Simulation summary

[PBE0@PBE] As3N5 [Imm2]: theoretical lowest direct bandgap = 3.605 eV
[HSE06@PBE] SnGe7S2Se6 [Pm]: theoretical lowest direct bandgap = 1.343 eV
[PBE0@PBE] Pb3Ge3WO12 [R3], -2% biaxial strain in the (0001) plane: theoretical lowest direct bandgap = 5.640 eV
[PBE] BiNbLi2O6 [R-3], +3% biaxial strain in the (0001) plane: theoretical lowest direct bandgap = 1.284 eV
[HSE06] AlSb: theoretical lowest direct bandgap = 2.361 eV [observed: smallest direct gap 2.39 eV (zincblende, at zone centre, extrapolated to 0 K)]
[SCAN] buetschliite (CaK2C2O6): theoretical lowest direct bandgap = 5.050 eV
[HSE06@PBE] Bi6Te5Se [P3m1], -2% uniaxial strain along [1-100] (remark: doubtful: the k-points may have missed a band edge, or a crossing of bands): theoretical lowest direct bandgap = 0.307 eV
[PBEsol] SnBaO3 [P6_3/mmc]: theoretical lowest direct bandgap = 1.893 eV [observed: SnBaO3 (cubic perovskite, Pm-3m): smallest direct gap 3.57 eV (single crystal, 300 K, STEM-EELS)]
[HSE06@PBE] W2TeO9 [Cmmm], -3.6% uniaxial strain along [001], other dimensions held: theoretical lowest direct bandgap = 3.076 eV
[HSEsol] rock-salt GaN [Fm-3m]: theoretical lowest direct bandgap = 4.084 eV [observed: GaN (wurtzite, P63mc): band gap 3.4 eV (optical)]
[r2SCAN+rVV10] MgSnS2 [P4/nmm]: theoretical lowest direct bandgap = 1.202 eV
[PBE0] Pb2Cd2S3Se [P3m1]: theoretical lowest direct bandgap = 2.870 eV
[HSE06@PBE] Sb2SiO5 [Cmc2_1]: theoretical lowest direct bandgap = 3.788 eV
[r2SCAN] Al2GaInO6 [Cm], +1.5% shear strain between [001] and [010]: theoretical lowest direct bandgap = 2.861 eV
[RPBE] AgAuSc2O4 [P-6m2], on the lattice of AgAuIn2O4: theoretical lowest direct bandgap = 2.229 eV
[PBEsol0] tetragonal TiBaO3: theoretical lowest direct bandgap = 4.329 eV [observed: smallest direct gap 3.05 eV (tetragonal, single crystal, 298 K, from k^2 extrapolation, optical absorption edge)]